Calculated properties

At the r2SCAN meta-GGA level, monoclinic Cu2GeTe3 in Cm (ordered, space group Imm2) shows a volume per atom of 26.8 Å^3/atom. At the PBEsol+DMFT level, trigonal AuNi2InSn4 in P-3m1 shows a largest screened d-shell local moment in the paramagnetic phase of 0.044 Bohr magnetons, a highest instantaneous on-site magnetic moment of the d electrons of 0.945 Bohr magnetons and a quasiparticle mass enhancement of 1.093. At the DFT (PBEsol) level, B11 TiAu ((001) biaxial strain, ε = +2%) shows a volume per atom of 16.7 Å^3/atom. As measured, unstrained TiAu (Pm-3m) has a volume of 17.23 Å³/atom (diffraction). According to rSCAN, monoclinic MgIn2Se2Te2 in C2 ((001) biaxial strain, ε = -2.4%) has a computed minimum vertical band gap of 1.423 eV. According to r2SCAN meta-GGA, monoclinic In2Si2S5O in Cm has a volume per atom of 20.4 Å^3/atom. At the BLYP level, orthorhombic Ba2SrY3Ag3Sn3 in Imm2 shows a DOS within ~0.4 eV of E_F of 0.604 states/eV per atom. At the DFT (PBEsol) level, rhombohedral Ta3WO6 in R3 shows a volume per atom of 11.2 Å^3/atom. At the HSE06 hybrid DFT level, trigonal La2Y3ScO9 in P3m1 shows a formation energy per atom of -3.60 eV atom⁻¹. According to SevenNet-0 (machine-learned potential), Y2ScRu9 in R-3m (remark: without LO-TO splitting) has a highest-frequency Γ mode without LO–TO splitting of 335 cm^-1. According to MACE-MPA-0 (machine-learned potential), GaIn4As2Sb3 in I-4m2 (+3% uniaxial strain along [100], other dimensions held) has an energy relative to the unstrained structure of 6.946 meV per atom and a uniaxial stress σ (positive in tension) of 2.253 GPa. According to PET-OMat-S (machine-learned potential), tetragonal Sc4Rh8Zn2InGa in I4/mmm has a C44 of 72.31 GPa, a Poisson's ratio (Voigt–Reuss–Hill average) of 0.304, a longitudinal sound velocity v_l (polycrystalline) of 5.195 km s⁻¹, a speed of sound (shear waves, polycrystal) of 2.756 km s⁻¹ and a Debye temperature Θ_D from the average sound velocity of 366.9 K. According to vdW-DF-cx, hexagonal CrB in P63/mmc has a computed band-gap energy of 0.00 eV. In the lab, CrB (orthorhombic, Bf type, Cmcm) shows a band gap of 0 eV (metallic, no gap). At the r2SCAN+D3(BJ) level, orthorhombic ReW3S4Se4 in Imm2 shows a theoretical density of 8.495 g/cc, a ⟨d_NN⟩ of 2.433 Å, a unit-cell edge length a of 3.214 Å, a lattice parameter b of 25.57 Å, a lattice constant c of 5.623 Å and a mean Re-site bond distance (CN = 6) of 2.470 Å. At the DFT (PBEsol) level, AgNiI4 in C2 shows a mean Ni-site bond distance (CN = 4) of 2.467 Å. At the r2SCAN meta-GGA level, monoclinic MgZnPb2P4O16 in C2/m shows a formation energy per atom of -2.12 eV atom⁻¹. At the MACE-MPA-0+D3(BJ) (machine-learned potential) level, Ba2UCdO6 in Fm-3m shows a volume per atom of 16.5 Å^3/atom. At the DFT (PBEsol) level, monoclinic Cs2MgI4 in P21/m shows a volume per atom of 47.3 Å^3/atom. According to PET-OMat-S+D3(BJ) (machine-learned potential), rhombohedral KHBr2 in R-3m has a volume per atom of 35.9 Å^3/atom. According to HSE06 hybrid DFT, orthorhombic Cd4Zn4Se7Te in Pmm2 (under +3% shear between [001] and [100]) has a computed minimum vertical band gap of 1.586 eV, an energy relative to the unstrained structure of 2.167 meV per atom and a tangential stress of 0.862 GPa. At the HSE06 hybrid DFT level, monoclinic CoRu5Sn6 in C2/m shows a computed band-gap energy of 0.00 eV. According to DFT-LDA, CoAu3 in I4/mmm (remark: not the ground state; without LO-TO splitting) has a highest-frequency Γ mode without LO–TO splitting of 185 cm^-1. At the r2SCAN meta-GGA level, monoclinic BeCuGaSe3 in Cc shows an electron band mass of 0.16 m₀. According to rVV10, NbW2S6 in Cm (on the lattice of NbW2Se6) has a DOS within ~0.2 eV of E_F of 0.293 states/eV per atom. At the AM05 level, tetragonal Pb2CuO2ClBr in I4mm shows a volume per atom of 19.3 Å^3/atom.